## indium metal (space group I-43d)
DFT (r2SCAN) results
mean atomic volume: 26.5 Å³/atom
experiment: In (I4/mmm): volume = 26.14 Å³/atom (diffraction)